First-principles data

| formula | space group | case | theory | average volume per atom [Å3/atom] | experimental value |
|---|---|---|---|---|---|
| CO2 | No. 180 | - | AM05 | 8.1 | CO2 (Pa-3): volume 14.82 Å³/atom (150 K, diffraction) |
| ZrReS2Te2 | No. 187 | at 2 GPa | r2SCAN+D3(BJ) | 21.8 | - |
| ScLuAl2O6 | No. 146 | - | PBE | 10.7 | - |
| Cu2AuAl | No. 225 | at 2.5 GPa | EAM (force field) | 13.9 | - |
| SnW2MoS8 | No. 156 | -2% uniaxial strain along [11-20] | r2SCAN+D3(BJ) | 18.7 | - |
| TiSiO4 | No. 216 | - | PBE | 21.1 | - |
| Hg2SSe | P-4m2 | - | PBEsol | 27.2 | - |
| WSSe | No. 164 | - | GFN1-xTB (tight binding) | 17.9 | - |
| Heusler LuAu2In | - | +3% biaxial strain in the (001) plane | r2SCAN | 20.6 | unstrained LuAu2In (Fm-3m): volume 19.84 Å³/atom (diffraction) |
| CdHgSTe | No. 156 | - | PBE | 31.5 | - |
| BaCaAsI | Pmm2 | - | PBEsol | 46.2 | - |
| PtGe2 | No. 58 | +1% biaxial strain in the (001) plane | PBEsol | 17.5 | unstrained PtGe2 (Pnnm): volume 17.39 Å³/atom (diffraction) |
| LiCuCl2 | No. 166 | at 3 GPa | PBE | 16.1 | - |
| SrAgSF | P4/nmm | -3.6% uniaxial strain along [001] | PBEsol+D3(BJ) | 17.2 | - |
| HfWO5 | No. 107 | - | MACE-MPA-0 (machine-learned potential) | 20.0 | - |
| InAlN2 | No. 156 | -1% uniaxial strain along [0001] | PET-OMat-S (machine-learned potential) | 13.2 | - |